{"compound": "ordered Cs0.5Rb0.5SnBr3", "space_group": "P4/mmm", "method": "HSE06@PBE", "theoretical smallest direct gap [eV]": 1.053}
{"compound": "HfSnSSe3", "space_group": "P3m1", "system": "+3% (0001) biaxial strain", "method": "PBEsol", "theoretical smallest direct gap [eV]": 1.021}
{"compound": "MnZn4", "space_group": "Im-3m", "system": "uniaxially strained by +1% along [001]", "method": "PBE", "remark": "not the ground state", "theoretical band gap [eV]": 0.00}
{"compound": "In5AlN6", "space_group": "P-4m2", "system": "+2.25% (001) biaxial strain", "method": "LDA", "volume [Å³/atom]": 14.6}
{"compound": "WMoS3Se", "space_group": "P3m1", "system": "-4.5% biaxial strain in the (0001) plane", "method": "SevenNet-l3i5+D3(BJ) (machine-learned potential)", "energy relative to the unstrained cell [meV/atom]": 62.95, "mean in-plane stress, positive in tension [GPa]": -13.46}
{"compound": "TaSbS5", "space_group": "I4mm", "method": "PBE", "volume [Å³/atom]": 34.6}
{"compound": "hexagonal GeSb4Te7", "method": "rev-vdW-DF2", "volume [Å³/atom]": 31.6}
{"compound": "ordered Mg0.5Zn0.5O", "space_group": "Cm", "method": "r2SCAN", "mean electron mass [m_e]": 0.29}
{"compound": "Cr2TeO6", "space_group": "P42/mnm", "system": "+0.75% biaxial strain in the (001) plane", "method": "PBE", "remark": "not the ground state", "strain normal to the (001) plane [%]": -0.435}
{"compound": "full-Heusler VFe2Al", "system": "+1% (110) biaxial strain", "method": "SevenNet-l3i5 (machine-learned potential)", "remark": "without LO-TO splitting", "top optical phonon [cm-1]": 357}
{"compound": "PbGeBr4", "space_group": "C2/m", "method": "PBE0@PBE", "theoretical smallest direct gap [eV]": 3.945}
{"compound": "TiW2NbS8", "space_group": "P3m1", "method": "r²SCAN+rVV10", "density of states within about 0.4 eV of the Fermi level [states/eV per atom]": 0.271}
{"compound": "HfGeSi4N8", "space_group": "R3m", "system": "-3% (10-10) biaxial strain", "method": "PBE0@PBE", "theoretical band gap [eV]": 3.39}
{"compound": "ordered Sn0.25Si0.75O2", "space_group": "C2", "method": "PBE", "mean electron mass [m_e]": 0.77}
{"compound": "NiPtF6", "space_group": "R-3", "method": "PBE", "lattice constant a [Å]": 5.073, "lattice constant c [Å]": 13.72, "density [g/cm³]": 5.992, "mean distance to the nearest neighbour [Å]": 1.979, "experimental value": "a = 4.93, c = 13.68 Å (diffraction), density 6.35 g/cm³ (LiSbF6 type, powder)"}
{"compound": "ordered Sb0.5As1.5Ga", "space_group": "P3m1", "method": "PET-OMAD-S (machine-learned potential)", "remark": "doubtful: the cell is unstable against strain in DFT", "elastic constant C11 [GPa]": 78.86, "elastic constant C12 [GPa]": 34.26, "elastic constant C13 [GPa]": 22.21, "elastic constant C33 [GPa]": 77.84, "elastic constant C44 [GPa]": -35.55}
{"compound": "CsMnI3", "space_group": "P6_3/mmc", "system": "under +2.4% shear between [1-100] and [0001]", "method": "LDA", "net moment [μB/atom]": 0.00}
{"compound": "MgAl2O4", "space_group": "Fd-3m", "system": "at the lattice parameters of MgGa2O4", "method": "PBEsol", "mean distance to the nearest neighbour [Å]": 1.983, "mean distance from the Al site to its 6 nearest neighbours [Å]": 1.976}
{"compound": "HfN", "space_group": "P6_3/mmc", "system": "uniaxially strained by +1.2% along [0001]", "method": "r2SCAN", "lowest optical phonon at the zone centre (negative if imaginary) [cm⁻¹]": 124.8}
{"compound": "Ba2In2O5", "space_group": "Ima2", "method": "HSE06@PBE", "theoretical band gap [eV]": 2.26, "experimental value": "optical gap 2.94 eV (at an unstated temperature, by diffuse reflectance spectroscopy, on a polycrystal)"}
{"compound": "TlCdI3", "space_group": "Cmcm", "method": "PET-MAD-S 1.6 (machine-learned potential)", "volume [Å³/atom]": 37.2}
{"compound": "BeTe", "space_group": "F-43m", "method": "HSE06", "theoretical smallest direct gap [eV]": 4.480, "experimental value": "smallest direct gap 4.2 eV"}
{"compound": "ordered Ta0.5Nb0.5", "space_group": "Pm-3m", "method": "MACE-MPA-0 (machine-learned potential)", "bulk modulus [GPa]": 174}
{"compound": "ordered CuIn0.5Al0.5O2", "space_group": "P2/m", "method": "PBE", "hole mass (harmonic mean over directions) [m_e]": 1.217, "shear modulus (Hill average) [GPa]": 53.09, "Young's modulus (Hill average) [GPa]": 141.5, "Poisson's ratio (Hill average)": 0.333, "longitudinal speed of sound in a polycrystal [km/s]": 6.116}